C2H10Cl2N2O (P21/c): theory against experiment

### Volume
| source | value | notes |
|---|---|---|
| r²SCAN+rVV10 | 9.12 Å³/atom | calculated |
| measured | 9.26 Å³/atom | 150 K, diffraction |